DFT results

Experimentally, LiCuVO4 (Imma) has a = 5.652, b = 5.81, c = 8.75 Å (diffraction, on the paper's own axes). With PBEsol, we obtain for orthorhombic LiCuVO4 (-4.5% equibiaxial strain in (010)) a lattice constant a of 5.384 angstrom, a b of 5.939 angstrom, a lattice constant c of 8.318 angstrom, a ρ_calc of 4.631 g/cm³, a nearest-neighbor distance averaged over all atoms of 1.790 angstrom and a smallest first-neighbour distance of oxygen of 1.676 angstrom.

Experimentally, Ti5Te4 (Ti5Te4 type, I4/m) at ambient pressure has a = 10.16, c = 3.77 Å. Calculations on Ti5Te4 (I4/m) (at 8 GPa) with PBE yield a lattice constant a of 9.923 angstrom, a lattice constant c of 3.593 angstrom, a ρ_calc of 7.038 g/cm³, a nearest-neighbor distance averaged over all atoms of 2.731 angstrom, a smallest first-neighbour distance of titanium of 2.712 angstrom and a d_max from Ti to its first coordination shell of 2.892 angstrom.

Calculations on orthorhombic Nb3W2Mo2 (#42) (+0.75% equibiaxial strain in (001)) with r2SCAN yield a lattice constant a of 3.227 angstrom, a b of 4.574 angstrom, a lattice constant c of 31.81 angstrom, a ρ_calc of 11.86 g/cm³, a nearest-neighbor distance averaged over all atoms of 2.743 angstrom and a smallest first-neighbour distance of niobium of 2.772 angstrom.

Calculations on monoclinic NaLiVO2 (#6) with PBE yield a lattice constant a of 5.175 angstrom, a b of 2.956 angstrom, a lattice constant c of 8.173 angstrom, a ρ_calc of 2.998 g/cm³, a nearest-neighbor distance averaged over all atoms of 2.075 angstrom and a cell angle beta (conventional cell) of 90.38 degrees.

Experimentally, unstrained Ce3TaO6Cl3 (P63/m) has a = 9.317, c = 5.356 Å (diffraction). With PBEsol, we obtain for hexagonal Ce3TaO6Cl3 (#176) (+0.8% equibiaxial strain in (0001)) a lattice constant a of 9.235 angstrom, a lattice constant c of 5.317 angstrom, a ρ_calc of 6.796 g/cm³, a nearest-neighbor distance averaged over all atoms of 2.295 angstrom, a smallest first-neighbour distance of cerium of 2.317 angstrom and a d_max from Ce to its first coordination shell of 2.593 angstrom.

Calculations on BaZrAl4Ge4 (P2/m) with PBE yield a lattice constant a of 7.021 angstrom, a b of 4.267 angstrom, a lattice constant c of 7.395 angstrom, a ρ_calc of 4.700 g/cm³, a nearest-neighbor distance averaged over all atoms of 2.638 angstrom and a cell angle beta (conventional cell) of 90.63 degrees.

Calculations on trigonal Cd2MgSe3 (#156) with PBEsol yield a lattice constant a of 4.268 angstrom, a lattice constant c of 10.41 angstrom, a ρ_calc of 4.914 g/cm³, a nearest-neighbor distance averaged over all atoms of 2.600 angstrom, a smallest first-neighbour distance of cadmium of 2.624 angstrom and a d_max from Cd to its first coordination shell of 2.632 angstrom.

Calculations on orthorhombic MnCoF4 (#35) (uniaxial strain ∥ [010]: -0.8%) with PBE yield a lattice constant a of 6.826 angstrom, a b of 6.781 angstrom, a lattice constant c of 3.288 angstrom, a ρ_calc of 4.144 g/cm³, a nearest-neighbor distance averaged over all atoms of 2.059 angstrom and a smallest first-neighbour distance of manganese of 2.102 angstrom.

Calculations on monoclinic In3Cu5O4 (#5) (-2% equibiaxial strain in (001)) with r2SCAN yield a lattice constant a of 6.007 angstrom, a b of 7.202 angstrom, a lattice constant c of 9.126 angstrom, a ρ_calc of 6.142 g/cm³, a nearest-neighbor distance averaged over all atoms of 1.949 angstrom and a smallest first-neighbour distance of oxygen of 1.810 angstrom.

With LDA, we obtain for monoclinic ordered In0.25Ga0.5Al0.25As (#8) (uniaxial strain ∥ [001]: -0.75%) a lattice constant a of 13.44 angstrom, a b of 4.057 angstrom, a lattice constant c of 6.966 angstrom, a ρ_calc of 5.161 g/cm³, a nearest-neighbor distance averaged over all atoms of 2.446 angstrom and a smallest first-neighbour distance of arsenic of 2.403 angstrom.

Calculations on monoclinic ordered Si0.5Ge0.375Sn0.125 (#6) (-1.5% equibiaxial strain in (100)) with PBE yield a lattice constant a of 6.665 angstrom, a b of 3.954 angstrom, a lattice constant c of 6.878 angstrom, a ρ_calc of 4.113 g/cm³, a nearest-neighbor distance averaged over all atoms of 2.410 angstrom and a smallest first-neighbour distance of tin of 2.562 angstrom.

With r2SCAN, we obtain for a nanosheet of WReS4 (remark: doubtful: the cell may not be fully relaxed) a lattice constant a of 3.189 angstrom, a b of 5.537 angstrom, a nearest-neighbor distance averaged over all atoms of 2.390 angstrom, a vertical height h between the lowest and highest atoms of 3.192 angstrom, a smallest first-neighbour distance of rhenium of 2.372 angstrom and a d_max from Re to its first coordination shell of 2.410 angstrom.